How well do first-principles methods describe CeH2CP2O6 (C2/m)?

Volume. Measurements give 12.24 Å³/atom (296 K, diffraction). Calculations give 11.84 Å³/atom with r²SCAN+U.